DFT results

Experiment gives BaTiO3 (Pm-3m) a volume of 12.86 Å³/atom (diffraction). PBE+U gives cubic BaTiO3 (Pm-3m) (started as Pm-3m) a volume of 13.2 Å³/atom.

PBE gives ordered Zr0.5Ti0.5O2 (I-4m2, tetragonal) (-1.5% [001] uniaxial strain) a volume of 13.1 Å³/atom.

LDA predicts that YSc2GaN4 (I4/mmm, tetragonal) has a volume of 11.4 Å³/atom.

PBE predicts that ordered Cd0.4Hg0.6Se0.4Te0.6 (Imm2, orthorhombic) (-1.5% biaxial strain parallel to (001)) has a volume of 34.0 Å³/atom.

rigid-ion Morse (force field) predicts that Sr2CaTi3O9 (Cmmm, orthorhombic) (-1% [010] uniaxial strain) has a volume of 11.8 Å³/atom.

MEAM (force field) gives FeCoNi2 (Pmm2, orthorhombic) (+1.2% biaxial strain parallel to (100)) a volume of 11.4 Å³/atom.

r2SCAN+rVV10 gives TiTaGeSi3 (C222, orthorhombic) (-4.5% biaxial strain parallel to (010)) a volume of 13.6 Å³/atom.

SevenNet-l3i5 (machine-learned potential) gives SnGe2S3 (P-3m1, trigonal) a volume of 21.8 Å³/atom.

CHGNet 0.3.0 (machine-learned potential) gives CsKMoF6 (F-43m, cubic) a volume of 20.1 Å³/atom.

rev-vdW-DF2 gives InBN2 (Aem2) a volume of 11.4 Å³/atom.

r²SCAN predicts that NbVN2 (P-6m2) has a volume of 9.8 Å³/atom.

r²SCAN gives Ti2PdZn (P4/mmm, tetragonal) (-3% biaxial strain parallel to (001)) a volume of 15.2 Å³/atom.

As measured, ZnS (F-43m) has a volume of 19.09 Å³/atom (diffraction). LDA predicts that zinc blende ZnS has a volume of 19.0 Å³/atom.

PBEsol gives ordered In0.75Al0.25N (Pm, monoclinic) a volume of 14.0 Å³/atom.

PBE gives In3Cl2I (P-6m2, hexagonal) a volume of 36.6 Å³/atom.

PET-OMat-S (machine-learned potential) predicts that GeSi5 (C2/m, monoclinic) has a volume of 20.9 Å³/atom.

r²SCAN predicts that AuIn4 (Ccce, orthorhombic) has a volume of 24.9 Å³/atom.

As measured, YBa2NbO6 (Fm-3m) has a volume of 14.99 Å³/atom (diffraction). SevenNet-l3i5 (machine-learned potential) gives YBa2NbO6 (P4/mmm) a volume of 15.8 Å³/atom.

PBEsol predicts that Cr3InN (Pm-3m, cubic) has a volume of 11.6 Å³/atom.

MACE-MPA-0 (machine-learned potential) gives PbCaO2 (Pmma, orthorhombic) a volume of 17.1 Å³/atom.

PET-OMAD-S (machine-learned potential) predicts that Sc2PtZn (Fm-3m) has a volume of 17.4 Å³/atom.

In experiments on unstrained V3Si (Pm-3n), the volume is 13.24 Å³/atom (diffraction). AM05 gives cubic V3Si (-3% biaxial strain parallel to (111)) a volume of 12.2 Å³/atom.

PET-OMat-S+D3(BJ) (machine-learned potential) predicts that ordered BaZr0.5Ti0.5O3 (Pmm2, orthorhombic) (at 6 gigapascals) has a volume of 13.5 Å³/atom.

PBEsol predicts that Nb6PtAl (P-4m2, tetragonal) has a volume of 16.9 Å³/atom.